Calculated properties

## C1 Nb1 Si1 Ta1 (R3m)
LAK results
calculated band gap: 0.0 eV

## Ca1 O6 Sn2 Sr1 (P4/mmm)
HSE06@PBE results
calculated band gap: 2.9 eV

## Cl4 Cu1 Ga1 (Cmmm)
DFT (LDA) results
remark: doubtful: the gap is so narrow that the bands may be crossed or inverted
calculated band gap: 0.1 eV

## ordered Sn0.5Si0.5C (P63mc), fixed PbSiC2 cell
DFT-PBEsol results
calculated band gap: 1.5 eV

## Al1 Ga1 In2 O6 (R3), +1.5% isotropic strain within the (11-20) plane
PBE+D3 results
calculated band gap: 2.0 eV

## K2SeBr3I3 (R3m)
HSE06@PBE results
calculated band gap: 1.7 eV

## Cd1 Te1 (P6422)
DFT-PBEsol results
remark: doubtful: the gap is so narrow that the bands may be crossed or inverted
calculated band gap: 0.1 eV
observed: Cd1 Te1 (F-43m): band gap 1.51 eV (single crystal, 300 K, optical absorption)

## Ag1 H1 O6 V2 (R3)
DFT (r2SCAN) results
calculated band gap: 1.2 eV

## wurtzite MgTe, +2.4% isotropic strain within the (0001) plane
DFT-PBEsol results
calculated band gap: 2.1 eV
observed: unstrained MgTe (β, wurtzite, P63mc): band gap 3.49 eV (direct)

## hcp Ge (P63/mmc)
WC results
calculated band gap: 0.0 eV

## Lu1 Na1 O2 (R-3m), at p = 1.5 GPa
HSEsol results
calculated band gap: 3.0 eV

## Cd5S4Se (R3m)
PBE+D3 results
calculated band gap: 0.8 eV

## matlockite-type SrFCl (P4/nmm)
HSE06@PBE results
calculated band gap: 7.4 eV

## cubic Y2O3, -2% isotropic strain within the (001) plane
DFT-PBE results
calculated band gap: 4.3 eV
observed: unstrained Y2O3 (bixbyite, Ia-3): band gap 5.5 eV

## Cd1 Mn1 Se1 Te1 (R3m), (0001)-layered antiferromagnetic order
DFT-PBEsol results
calculated band gap: 0.5 eV

## 4H-SiC (P63mc)
GW (G0W0@PBE) results
calculated band gap: 3.1 eV
observed: band gap 3.27 eV (4H)